crystal  space group  case  functional  remark  result  expt.
Ba$_{2}$CoTcO$_{6}$  Fm-3m, cubic  -  r2SCAN+U  -  formation energy -2.33 eV/atom  -
Ba$_{2}$La$_{2}$Ag$_{3}$O$_{8}$  I4/mmm, tetragonal  -  r2SCAN meta-GGA  the crystal is unstable  energy to give off O2 1.23 eV per molecule  -
YMgNi  Cmcm, orthorhombic  -  r2SCAN meta-GGA  -  volume 21.2 Å³/atom  -
CeB2C  R-3m  -  DFT (PBE)  -  formation energy -0.53 eV/atom  -
Sr3BiI3  Pm-3m  -  DFT (PBE)  -  volume 44.1 Å³/atom  -
tetragonal hafnium dioxide  -  gap: HSE06, wavelength: 589, thickness: 500  r2SCAN with independent particles and HSE06's gap, at long wavelengths  -  long-wave refractive index by independent particles 2.10; long-wave birefringence by independent particles 0.087  HfO2 (phase not stated): refractive index 1.95 (infrared)
Hg$_{3}$Te$_{2}$Cl$_{2}$  I2$_{1}$3, cubic  -  r2SCAN meta-GGA  -  volume 30.2 Å³/atom  volume 29.01 Å³/atom (diffraction)
Co3Ga  Pm-3m  -  r2SCAN meta-GGA  -  formation energy 0.01 eV/atom  -
Tl$_{2}$PaUO$_{6}$  Fm-3m, cubic  -  r2SCAN+U  -  formation energy -2.89 eV/atom  -
GdNb$_{2}$BeB$_{5}$  P6$_{3}$/mmc, hexagonal  -  r2SCAN meta-GGA  -  volume 10.4 Å³/atom  -
tetragonal LaC2  I4/mmm  -  r2SCAN meta-GGA  -  bulk modulus 97 GPa  bulk modulus 76.3 GPa (tetragonal CaC2-type, 300 K, synchrotron powder XRD in diamond anvil cell)
manganese(II) orthosilicate  Fddd, orthorhombic  -  a study of an altermagnet's splitting in HSE06 (with r2SCAN+U's k-mesh correction)  from a coarse k-mesh  mean altermagnetic splitting in HSE06 0.161 eV  -
PrAu4Zn2  I4/mmm  -  r2SCAN meta-GGA  -  density 13.39 g/cm³; energy above competing phases -31 meV/atom; states at Fermi level 0.45 per eV per atom  -
cubic perovskite BaFeO$_{3}$  -  -  r2SCAN+U  -  bulk modulus 150 GPa  bulk modulus 120 GPa (powder X-ray diffraction in a diamond-anvil cell to 50 GPa)
Ni$_{7}$O$_{8}$  P-3m1, trigonal  -  r2SCAN+U  the magnetic order is undecided  net magnetic moment 0.18 μB/atom  -
BiCdO$_{2}$Cl  I4mm, tetragonal  -  HSE06 hybrid DFT  -  calculated band gap 2.48 eV  -